When ScIn₂YN₄ in C2/m, #12 is calculated with GGA-PBEsol (remark: doubtful), the effective mass of electrons is 0.21 mₑ. We ran GGA-PBEsol on Ti₂ZnPb in P4/mmm, #123 and found that its heat of formation is -0.1 eV atom⁻¹. Experiment gives BPO4 (P3121) a volume of 9.48 Å³/atom (diffraction). When BPO₄ in F4̄3m, #216 is calculated with GGA-PBEsol, the volume per atom is 13 Å³ per atom. We ran r²SCAN on Ta₂NiAl₃ in R3̄m, #166 and found that its electronic density of states near the Fermi level (within about 0.2 eV) is 0.474 states/eV per atom. We ran r2SCAN+D3(BJ) on Sn₃PtS₄Se₂Te₂ in P1, #1 and found that its lowest optical phonon frequency at Γ (imaginary shown as negative) is 59.88 cm-1. When AuPS₂ in Cm, #8 (+0.8% uniaxial strain along [001]) is calculated with PBEsol+D3(BJ), the elastic strain energy is 0.167 meV atom⁻¹ and the σ (uniaxial, tension positive) is 0.367 GPa. We ran HSE on RbYS₂ in P3̄m1, #164 (on the lattice of RbScS2) and found that its calculated lowest direct band-gap energy E_dir is 3.512 eV. When Mn₂InGe in I4mm, #107 is calculated with r²SCAN, the heat of formation is 0.0 eV atom⁻¹. When ordered Fe₃Sn₀.₅Ge₀.₅ in P4/mmm, #123 is calculated with LDA (VWN), the electronic density of states near the Fermi level (within about 0.2 eV) is 1.037 states/eV per atom, the spin polarization near the Fermi level is -57.19 % and the maximum local spin moment is 2.270 μB. When rhombohedral KNbO3 in R3m is calculated with GW (G0W0 from PBE), the calculated bandgap energy is 3.7 eV. When Ti₂HfZn₃ in P4/mmm, #123 is calculated with r2SCAN+SOC, the volume per atom is 16 Å³ per atom. We ran HSE12s on Ca₂AuPd in P4/mmm, #123 and found that its electronic density of states near the Fermi level (within about 0.2 eV) is 0.279 states/eV per atom and its average electron speed at the Fermi level is 9.925 10⁵ m/s.